crystal  symmetry  case  experiment  functional  remark  result
wurtzite GaAs  P63mc  -  GaAs (F-43m): volume = 22.59 Å³/atom (diffraction)  GFN1-xTB (tight binding)  -  average volume per atom 24 Å^3/atom
TiSiC2  P63mc  -  -  DFT (PBEsol)  doubtful  static dielectric constant ε<sub>0</sub> 24
Hf<sub>2</sub>TaS<sub>3</sub>Se<sub>3</sub>  P3m1  -  -  r²SCAN+rVV10  doubtful: it includes the strain energy of another functional's geometry  formation enthalpy -1.5 eV atom⁻¹
Ba<sub>3</sub>HfPb<sub>2</sub>O<sub>9</sub>  P4/mmm  -  -  RPBE  doubtful  density of states within about 0.4 eV of the Fermi energy 0.070 states/eV per atom
Ag2TaNbO6  R3  +2.4% biaxial strain in the (0001) plane  -  HSE06@PBE  -  calculated band gap 3.8 eV
Sn<sub>2</sub>C<sub>3</sub>  R-3m  -  -  rVV10  -  density of states within about 0.2 eV of the Fermi energy 0.248 states/eV per atom
MgGe<sub>2</sub>O<sub>5</sub>  P-1  -  -  DFT (r2SCAN)  -  electron effective mass m* 0.33 m_0
Ru<sub>2</sub>MnO<sub>6</sub>  R-3m  -  -  PBE+U  -  maximum local spin moment 4.660 μ_B
BAlNSb  Pmm2  -  -  PET-MAD-S 1.6 (machine-learned potential)  -  formation enthalpy 0.0 eV atom⁻¹
ordered CdSe<sub>0.5</sub>S<sub>0.5</sub>  Ima2  -  -  DFT (PBE)  -  volumetric mass density 4.996 g/cm³; average nearest-neighbor distance ⟨d<sub>NN</sub>⟩ 2.601 Å; lattice parameter a 8.577 Å; lattice parameter b 8.582 Å; lattice parameter c 12.13 Å
SnPb<sub>5</sub>Si<sub>2</sub>  P3m1  at 3 GPa  -  DFT (PBE)  -  dilatation ΔV/V -7.695 %
niobium dioxide  I4<sub>1</sub>/amd  at 6 GPa  NbO2 (I41/a) at ambient pressure: density = 5.9 g/cm³ (single crystal, 293 K)  DFT (r2SCAN)  -  volumetric mass density 6.035 g/cm³; average nearest-neighbor distance ⟨d<sub>NN</sub>⟩ 1.994 Å; minimum distance from Nb to any other atom 1.994 Å